First-principles data

ScTaCo4Ga2 (space group P-6m2, hexagonal)
functional: DFT (PBEsol)
heat of formation: -0.32 eV/atom

SnGe4Si7 (space group Cm, monoclinic), under biaxial strain of -3% in the (010) plane, other dimensions fixed
functional: DFT (PBEsol)
average nearest-neighbor distance: 2.346 Å
shortest Si–neighbor distance in the first coordination shell: 2.288 Å
first-shell Si bond distance (max.): 2.496 Å

TiAu4 (space group I4/m), +2% biaxial strain in the (001) plane
functional: HSE06 hybrid DFT
strain energy E_s: 3.362 meV/atom
mean biaxial stress (tension positive): 1.495 GPa

V4CrRu3 (space group P4/mmm)
functional: LDA (VWN)
average DOS within approximately ±0.2 eV of the Fermi level: 1.060 states/eV per atom

HgTe (space group F-43m), -3% biaxial strain in the (110) plane, other dimensions held
functional: Stillinger-Weber (force field)
strain energy E_s: 18.85 meV/atom
mean biaxial stress (tension positive): -3.146 GPa

Ag2TiN2 (space group P-3m1)
functional: HSE06 hybrid DFT
mean atomic volume: 12.5 Å3/atom

LaScO2Se (space group Cmcm, orthorhombic)
functional: AM05
remark: doubtful
hole conductivity effective mass (directional harmonic mean): 0.652 m_e

KPb2F5 (space group I4/mmm, tetragonal)
functional: DD-r2SCANH
computed energy gap: 6.57 eV

MnFe2Al4 (space group R-3m, rhombohedral)
functional: DFT (PBEsol)
remark: not the ground state
total magnetic moment per atom: 0.72 μ_B/atom

TiNbGaC (space group Pm, monoclinic)
functional: DFT (PBEsol)
heat of formation: -0.72 eV/atom

cyclohexasulfur (S), under biaxial strain of -2.25% in the (11-20) plane
functional: GW (G₀W₀@PBEsol)
computed smallest direct gap: 3.768 eV
median energy of optical transitions: 7.729 eV

Co4Ag3Al (space group Cm, monoclinic), moments aligned ferromagnetically
functional: optB88-vdW
average DOS within approximately ±0.2 eV of the Fermi level: 1.012 states/eV per atom
spin polarization P close to the Fermi level: -62.49 %
highest spin magnetic moment among all atomic sites: 1.605 Bohr magnetons

Mo2RhCu5 (space group Amm2, orthorhombic)
functional: PET-OMat-S (machine-learned potential)
bulk elastic modulus: 175 GPa

SrCuGe (space group P6_3/mmc, hexagonal)
functional: vdW-DF-C09
heat of formation: -0.45 eV/atom

SnSi7C2 (space group Cm)
functional: GFN1-xTB (tight binding)
average DOS within approximately ±0.2 eV of the Fermi level: 0.048 states/eV per atom

PuGa2 (space group P6/mmm), +1.5% biaxial strain in the (11-20) plane
functional: r2SCAN meta-GGA
mean atomic volume: 20.5 Å3/atom

TiMoTaC3 (space group C2/c, monoclinic)
functional: r2SCAN meta-GGA
mean atomic volume: 10.6 Å3/atom

MnCoAl4O8 (space group F-43m, cubic)
functional: DFT (PBEsol)
remark: not the ground state
mean atomic volume: 9.6 Å3/atom

Cd3Be2Se4Te (space group Imm2)
functional: SevenNet-l3i5+D3(BJ) (machine-learned potential)
mean atomic volume: 23.8 Å3/atom

Nb2Se3 (space group P2_1/m, monoclinic)
functional: PBEsol+D3(BJ)-ATM
average DOS within approximately ±0.2 eV of the Fermi level: 0.405 states/eV per atom

β-Li3PO4 (space group Pmn2_1, orthorhombic), -3% axial strain in the [100] direction
functional: DFT (PBEsol)
computed energy gap: 6.01 eV
experiment: unstrained Li3PO4 (γ, Pnma): band gap 8.0 eV (single crystal)

MgZn3Te4 (space group P-43m, cubic)
functional: GW (G₀W₀@HSE06)
computed smallest direct gap: 2.777 eV
experiment: MgZn3Te4 (alloy, F-43m): band gap 2.4 eV (UV-vis-NIR transmittance)

WMo3S4Te4 (space group P-6m2, hexagonal)
functional: rev-vdW-DF2
heat of formation: -0.55 eV/atom

In4NSb3 (space group R3m, rhombohedral), at 4.5 gigapascals
functional: HSE06 hybrid DFT
computed energy gap: 0.00 eV

MnFe5GeGa (space group Amm2, orthorhombic), +1% axial strain in the [010] direction
functional: DFT (PBEsol)
mean atomic volume: 11.5 Å3/atom

NiAuCu2In8 (space group I4/mmm)
functional: HSE06 hybrid DFT
bulk elastic modulus: 71 GPa

RuNiPtIn (space group F-43m)
functional: DFT-LDA
remark: doubtful: it includes the strain energy of another functional's geometry
heat of formation: 0.11 eV/atom

Zr6AlCrO2 (space group Amm2), at 2 GPa
functional: r2SCAN+SOC
computed energy gap: 0.00 eV

VTiNbS6 (space group R3, rhombohedral), at the lattice parameters of VHfNbS6
functional: optB88-vdW
average DOS within approximately ±0.2 eV of the Fermi level: 0.543 states/eV per atom
spin polarization P close to the Fermi level: 52.09 %
highest spin magnetic moment among all atomic sites: 1.235 Bohr magnetons

H2CdF4 (space group C2/m, monoclinic), at 7.5 gigapascals
functional: HSE06+BSE
binding energy of the lowest Q = 0 exciton: 1.150 eV
index of refraction n at a wavelength of 589 nm accounting for electron-hole attraction: 1.552

Mn2Hg5Ga (space group Pbam, orthorhombic)
functional: PBEsol+DMFT
remark: not the ground state; doubtful: the cells may differ in a second way, such as a distortion that only some of them made, so their differences needn't come from the stated change
largest long-lived d-shell local moment in the paramagnetic state: 3.399 Bohr magnetons
largest equal-time local magnetic moment of any d shell: 3.544 Bohr magnetons

YSc2As3 (space group I4/mmm, tetragonal)
functional: vdW-DF3-opt1
heat of formation: -1.48 eV/atom